| formula | space group | system | measured | method | remark | result |
|---|---|---|---|---|---|---|
| B4P3As | P3m1, no. 156 | - | - | HSE06 | - | calculated direct gap E_g,dir 3.399 eV |
| Te2Se | P63mc | sheet, 2 layers | - | HISS+SOC | - | calculated direct gap E_g,dir 0.886 eV; directional harmonic mean hole mass ⟨1/m_h*⟩⁻¹ 1.481 m_e |
| Cs2HfCl4Br2 | C2/m, no. 12 | (110) slab, film thickness 12.7 Å | - | HSE06 | - | calculated direct gap E_g,dir 5.102 eV |
| Ag3AsSe4 | Pmn2_1, no. 31 | (100) slab, film thickness 4.0 Å | - | HLE17 | - | calculated direct gap E_g,dir 0.874 eV |
| HfSSe | C2/c, no. 15 | freestanding sheet, 2-layer-thick film | - | HSE12s | - | calculated direct gap E_g,dir 1.558 eV |
| YSeF | P4/nmm, no. 129 | (101) slab, film thickness 10.1 Å | - | r2SCAN | - | calculated direct gap E_g,dir 2.160 eV |
| Ag2SO3 | P2_1/c, no. 14 | - | optical gap 3.31 eV (powder, UV-vis diffuse reflectance) | HSE12 | - | calculated direct gap E_g,dir 4.259 eV |
| chalcopyrite BeGeN2 | - | (110) slab, film thickness 5.9 Å | bulk BeGeN2 (Pmc21): band gap 4.9 eV (powder, diffuse reflectance) | LDA | - | calculated direct gap E_g,dir 2.126 eV |
| BiSb3SeTe5 | Cm | sheet, 1 layer | - | r2SCAN+D3(BJ) | - | calculated direct gap E_g,dir 1.054 eV |
| Ca4PBr5 | C2/m | (010) surface, 4.2 Å film | - | r2SCAN+SOC | - | calculated direct gap E_g,dir 2.281 eV |
| RbZnInAs2 | C2/m, no. 12 | - | - | optB88-vdW | - | calculated direct gap E_g,dir 0.301 eV |
| CaO | P6_3/mmc, no. 194 | (10-11) slab, film thickness 8.3 Å | bulk CaO (phase not stated): smallest direct gap 6.88 eV (2 K, at X) | HISS | - | calculated direct gap E_g,dir 4.250 eV |
| AgGa2AsSe2 | I-4m2, no. 119 | (100) slab, film thickness 8.0 Å | - | r2SCAN | doubtful: the gap is so narrow that the bands may be crossed or inverted | calculated direct gap E_g,dir 0.018 eV |
| Be2HgZnTe4 | P3m1, no. 156 | (11-20) slab, film thickness 10.4 Å | - | vdW-DF3-opt1 | - | calculated direct gap E_g,dir 1.349 eV |
| Sr2OTe | Cmcm | (110) surface, 8.1 Å film | - | HISS+SOC | - | calculated direct gap E_g,dir 3.033 eV |
| ordered HfSe1.2Te0.8 | Cm, no. 8 | freestanding sheet, 2-layer-thick film | - | HSE06+D3(BJ) | - | calculated direct gap E_g,dir 0.406 eV |
| zinc-blende BePo | - | (110) slab, film thickness 8.2 Å | - | HSE06 | - | calculated direct gap E_g,dir 2.671 eV |
| Ge4SSe2Te | Pm | sheet, 1 layer | - | LDA | - | calculated direct gap E_g,dir 1.251 eV |
| BaZrF6 | Cmme, no. 67 | (110) slab, film thickness 6.3 Å | - | r2SCAN | - | calculated direct gap E_g,dir 7.159 eV |
| In2GaAlSe6 | C2/c | (110) surface, 8.7 Å film | - | GW (G₀W₀@r2SCAN) | - | calculated direct gap E_g,dir 3.119 eV |
| K2PbSSe | P2_1/m, no. 11 | (010) slab, film thickness 8.6 Å | - | MVS | - | calculated direct gap E_g,dir 2.648 eV |
| NaAg2TlSe2 | P-3m1, no. 164 | (11-20) slab, film thickness 11.1 Å | - | HISS+SOC | - | calculated direct gap E_g,dir 1.407 eV |
| Ba4Bi2O | I4mm, no. 107 | - | - | PBEsol+D3(BJ) | - | calculated direct gap E_g,dir 0.844 eV |
| ordered Rb0.4Na0.6Br | C2/m, no. 12 | (010) slab, film thickness 6.7 Å | - | HSE06 | - | calculated direct gap E_g,dir 4.374 eV |